Q: What does DFT (LDA) give for orthorhombic cesium lithium vanadium sulfide (Cs2LiVS4) in Fddd?
A: The cell volume per atom is 28 A^3/atom.
In the lab, Cs2LiVS4 (Fddd) shows a volume of 29.98 Å³/atom (diffraction).

Task: estimate the DFT (LDA) result for a two-dimensional (2D) nanosheet of HfSn3Se6S2.
Answer: E_vac − E_CBM 6.1 eV

Q: What does DFT (PBEsol) give for B3AlP2As2 in Cm (remark: doubtful)?
A: The polycrystalline shear modulus in the Voigt-Reuss-Hill approximation is 78.44 GPa, the aggregate Young's modulus Y (VRH) is 192.8 GPa, the Poisson's ratio (Hill) is 0.229, the Vickers hardness (empirical model) is 11.85 GPa, the polycrystalline longitudinal elastic wave velocity vl is 7.600 km/s and the transverse acoustic velocity vT in polycrystalline form is 4.506 km/s.

Task: estimate the DFT (r2SCAN) result for InGaAl2AsSb3 in Pm.
Answer: cell volume per atom 29 A^3/atom

Q: What does GLLB-SC give for trigonal ordered GaSe0.25S0.75 in P-3m1 (17% unlike-species pairs, P-3m1 ordering) (remark: doubtful)?
A: The CBM effective mass is 0.23 m_e.

Q: What does AM05 give for trigonal HfSn2SiO8 in P3m1?
A: The calculated electronic band gap is 2.9 eV.

Q: What does AM05 give for Zr2Ti3N5 in R-3m (+1% biaxial strain in the (0001) plane)?
A: The calculated electronic band gap is 0.0 eV.

Q: What does vdW-DF give for triclinic Li2BiAsF12 in P-1 (remark: doubtful)?
A: The CBM effective mass is 2.09 m_e.

Task: estimate the WC result for tetragonal zirconium tungsten telluride (ZrWTe8) in P422 (remark: doubtful: it includes the strain energy of another functional's geometry).
Answer: E_form -0.3 eV/atom

Task: estimate the PBE+D3(BJ) result for Hf4SSe7 in Cm (+2.4% biaxial strain in the (100) plane).
Answer: a-axis length 24.78 Å, b-axis lattice constant 3.795 Å, c lattice constant 6.555 Å, density ρ 7.252 g/cc, mean nearest-neighbour distance 2.654 Å and shortest bond length from Se to its first coordination sphere 2.682 Å

Q: What does PET-OMat-S (machine-learned potential) give for orthorhombic vanadium nickel silicide (VNi3Si8) in Cmmm?
A: The E_form is -0.2 eV/atom.

Task: estimate the DFT (PBEsol) result for tetragonal hafnium tungsten oxide (HfWO4) in P4/mmm (under uniaxial strain of +1.5% in the [001] direction, other dimensions fixed).
Answer: mean nearest-neighbour distance 2.141 Å, shortest bond length from Hf to its first coordination sphere 2.185 Å and longest Hf–X distance (X = first-shell neighbor) 2.185 Å